DFT results

GGA-PBEsol run on β-Si3N4 [P63/m], C substituting for N (site 2 of 2), 1 in 16 finished: net spin moment of the cell = 1 μB, largest spin moment on one atom = 0.343 μB
PET-OMat-S (machine-learned potential) run on CdZn2S3 [P3m1], neutral Cd vacancy, 24-atom cell, from the pure elements finished: formation energy = 3.59 eV
PBE+D3(BJ) run on rhombohedral Bi2Se3 [R-3m] (remark: doubtful: the gap is so narrow that the bands may be crossed or inverted) finished: calculated band gap = 0.12 eV; vs measured: band gap 0.35 eV (rhombohedral alpha)
GGA-PBE run on Zr4PtPd3Ge4 (zirconium platinum palladium germanide) [Pm] finished: density = 9.313 g/cm³, mean distance to the nearest neighbour = 2.635 Å, lattice constant a = 6.722 Å, lattice constant b = 3.991 Å, lattice constant c = 7.775 Å, β of the conventional cell = 90.19 °
GGA-PBE run on BaLaBi intermetallic [Imm2], (010) face, 7.8 Å film finished: work function = 2.66 eV
GGA-PBE run on InN (indium nitride), (11-20) face, 5.4 Å film finished: ionization energy = 5.20 eV
PBE+D3(BJ) run on Sn4S2TeSe5 [Pm] finished: mean distance from Se to its 3 nearest neighbours = 2.728 Å, mean distance from Te to its 3 nearest neighbours = 2.915 Å
WC run on CaSO4(110) [F-43m], 9.1 Å film (remark: doubtful: it includes the strain energy of another functional's geometry) finished: surface energy = 0.38 J/m2
DFT-LDA run on KCl (potassium chloride), (110) face, 13.3 Å film finished: ionization energy = 5.78 eV; vs measured: KCl (Fm-3m): ionisation energy 8.72 eV (photoelectric threshold)
GGA-PBEsol run on YScIn2N4 [Pmm2] finished: volume = 12.7 Å³/atom
DFT-LDA run on HfTa2C3 (hafnium tantalum carbide) [P-3m1], neutral Ta vacancy defect, 24-atom cell, from the pure elements (remark: doubtful: it includes the strain energy of another functional's geometry) finished: formation energy = 6.27 eV
GGA-PBEsol run on InP (indium phosphide), In-site Ge, 1 in 27 (remark: doubtful) finished: net spin moment of the cell = 0.424 μB, largest spin moment on one atom = 0.038 μB
DFT-LDA run on PdNi [C2/m], (100) surface, 17.1 Å film finished: work function = 5.34 eV
DFT-LDA run on BiSb7Te3Se3 [Cm] finished: energy of mixing from Bi8Te3Se3 and Sb8Te3Se3 in the C2/m structure = 9.064 meV/atom
SCAN run on GaAs (gallium arsenide) (remark: doubtful: it includes the strain energy of another functional's geometry) finished: formation energy = -0.36 eV/atom; vs measured: formation enthalpy -71 kJ/mol, or -0.368 eV/atom (298 K)
HSE06@PBE run on Al2Ga2PN3(110) [Fmm2], 4.8 Å film finished: ionization energy = 5.28 eV
PBE+D3(BJ) run on alpha-MgCl2 finished: volume = 22.2 Å³/atom; vs measured: volume 21.88 Å³/atom (diffraction)
DFT-LDA run on MgZnO2 (magnesium zinc oxide) [R-3m], (10-10) face, 5.3 Å film finished: electron affinity = 4.34 eV
GGA-PBEsol run on marcasite FeTe2 [Pnnm], (110) surface, 11.9 Å film (remark: doubtful) finished: surface energy = 1.10 J/m2
DFT-LDA run on SO6I2 [C2/c], freestanding sheet, 2 layers finished: calculated band gap = 1.95 eV
GGA-PBE run on SnGe2S3(11-20) [P3m1], 3.8 Å film finished: electron affinity = 3.72 eV
GGA-PBE run on InAl5 [C2/m] finished: density of states within about 0.2 eV of the Fermi level = 0.421 states/eV per atom
vdW-DF-cx run on ferroelectric NbLiO3 [R3c] finished: calculated band gap = 3.49 eV; vs measured: band gap 4.2 eV (trigonal, single crystal)
optB86b-vdW run on TaNbC2 (tantalum niobium carbide) [R-3m] finished: density of states within about 0.2 eV of the Fermi level = 0.346 states/eV per atom, mean Fermi velocity = 7.384 10⁵ m/s